Calculated properties

CrSeO4 (Pm) by r²SCAN -> calculated density 4.40 g/cm3, energy relative to the most stable decomposition products 233 meV per atom, E_coh per atom 4.12 eV per atom
Pd4 Sb1 Te7 (R3) by vdW-DF-cx -> net magnetic moment μ 0.0 μ_B/atom
titanium(III) chloride (R-3c) by r2SCAN+rVV10 -> ΔHf -1.9 eV per atom [observed: TiCl3 (phase not stated): formation enthalpy -721.7 kJ/mol (298.15 K)]
Cr1 Sb2 Ti5 (I4/mcm) by r²SCAN -> elastic shear modulus 64 GPa, Young's modulus 161 GPa
BeP2N4 (P21/m) by PBE -> elastic shear modulus 121 GPa, Young's modulus 300 GPa
Co1 Li1 O3 Sr1 (P4/mmm) by r2SCAN+U -> net magnetic moment μ 0.1 μ_B/atom
Cs1 La1 O6 Tc2 (Fm-3m) by r2SCAN+rVV10 -> calculated density 7.28 g/cm3, E_coh per atom 5.71 eV per atom
Ag1 Cd2 Se4 Tl1 (Pmn2_1) by r2SCAN+rVV10 -> calculated density 6.19 g/cm3, energy relative to the most stable decomposition products 23 meV per atom, E_coh per atom 2.83 eV per atom
Fe7 Li1 N2 (I4/mmm) by r²SCAN -> maximum on-site magnetic moment 3.12 μB, μ0M 2.05 T, absolute spin polarisation at the Fermi level 56 %, energetic preference for ferromagnetism over the lowest-lying alternative ordering 80.4 meV per magnetic atom
Bi2 Sr2 Zn1 (Ibam) by PBE -> atomic volume 34 A^3/atom
Ge1 Sc1 Ti1 (P4/nmm) by r²SCAN -> atomic volume 19 A^3/atom
sylvanite (AgAuTe4) by HSE06 -> calculated Eg 0.1 eV [observed: band gap 0 eV (metallic, no gap)]
Ba1 I8 (C2/m) by PBE -> net magnetic moment μ 0.0 μ_B/atom
LiCuCrF6 (C2) by r2SCAN+U -> atomic volume 10 A^3/atom
Co1 H1 Mn1 O4 (P2_1) by r2SCAN+rVV10 -> atomic volume 8 A^3/atom
alpha-chromium tetrafluoride (P4_2/mnm) by r2SCAN+U+rVV10 -> maximum on-site magnetic moment 1.55 μB, μ0M 0.00 T, energetic preference for ferromagnetism over the lowest-lying alternative ordering -13 meV per magnetic atom
H5 P1 S1 (P4/nmm) by r2SCAN+rVV10 -> atomic volume 11 A^3/atom
Nb4 Ru3 Tc1 (Im-3m) by PBE -> net magnetic moment μ 0.0 μ_B/atom
N2 Na1 V1 (Pna2_1) by r²SCAN -> calculated direct band gap 1.52 eV
ZrSi (Pnma) by PBE -> atomic volume 18 A^3/atom [observed: ZrSi (Cmcm): volume 17.49 Å³/atom (diffraction)]
CoFeCl4 (Imma) by r2SCAN+U -> net magnetic moment μ 1.2 μ_B/atom
La8Ni2Sb5 (P1) by r²SCAN -> atomic volume 31 A^3/atom
K2PtCl6-type potassium hexahydridosilicate by HSE06 -> calculated Eg 3.1 eV
Ga1 Gd3 S6 (Cmc2_1) by PBE -> maximum on-site magnetic moment 6.89 μB, μ0M 0.00 T, energetic preference for ferromagnetism over the lowest-lying alternative ordering -3 meV per magnetic atom
Mg1 Pd2 Zn1 (I4/mmm) by r²SCAN -> ΔHf -0.7 eV per atom
LiBaAs (P63/mmc) by HSE06 -> atomic volume 27 A^3/atom
Co1 Se1 Te1 (P2_1/c) by r²SCAN -> ΔHf -0.2 eV per atom
Al1 Li6 Sb3 (Imm2) by r2SCAN+rVV10 -> calculated Eg 0.8 eV
Fe1 S6 Ta3 (P6_322) by r²SCAN (remark: the magnetic order is undecided) -> maximum on-site magnetic moment 3.20 μB, μ0M 0.23 T, absolute spin polarisation at the Fermi level 13 %, energetic preference for ferromagnetism over the lowest-lying alternative ordering 3 meV per magnetic atom
Ba2Ag11Al6 (R-3m), no spin by r²SCAN -> calculated density 7.21 g/cm3, E_coh per atom 3.17 eV per atom, density of states at the Fermi energy 0.341 per eV per atom
CaSi2O2(OH)6 (P1) by r2SCAN+rVV10 -> net magnetic moment μ 0.0 μ_B/atom
B1 Cr1 S3 (R-3c) by PBE -> calculated density 3.29 g/cm3, energy relative to the most stable decomposition products 131 meV per atom, E_coh per atom 4.36 eV per atom